Computed values

TaWN2 (P3m1), (11-20) surface, 6.1 Å film by PBEsol (remark: doubtful: it includes the strain energy of another functional's geometry) => E<sub>surf</sub> 1.55 J/m^2
Br3 Cs2 I1 Pt1 (Amm2), I-site Te (Te<sub>I</sub>), sublattice concentration 1/4 by r2SCANh => computed E<sub>LUMO</sub> − E<sub>HOMO</sub> 1.103 eV, net spin magnetic moment per cell 1 μB, highest spin magnetic moment among all atomic sites 0.391 μB
wurtzite HgS (P63mc) by PBE => volume 26.9 Å^3/atom [experiment: HgS (F-43m): volume = 25.05 Å³/atom (diffraction)]
CaMn2Te3 (P-3m1), neutral Ca vacancy, 24-atom cell by PBEsol (remark: not the ground state) => mean outward displacement of first-shell atoms from the defect site 0.032 Å, maximum atomic displacement in the host lattice 0.071 Å
2H-CuInO<sub>2</sub> (11-20) surface (P6<sub>3</sub>/mmc), slab thickness = 5.0 Å by PBEsol => VBM depth below vacuum 4.62 eV
As7 Ga4 In4 Sb1 (Amm2), neutral missing As atom (v<sub>As</sub>) (site 3 of 5), supercell of 32 atoms by PBEsol => mean outward displacement of first-shell atoms from the defect site -0.243 Å, maximum atomic displacement in the host lattice 0.500 Å
InAl5Sb6 (P2), Hg substituting for Al (site 3 of 3), 1 in 10 by PBEsol+D3 => computed maximum bandgap in the neighbourhood of the Fermi energy 0.796 eV, computed E<sub>LUMO</sub> − E<sub>HOMO</sub> 0.000 eV
Ge1 La1 Nb1 O8 Si1 (I-4m2) by r²SCAN => bulk modulus K 190 GPa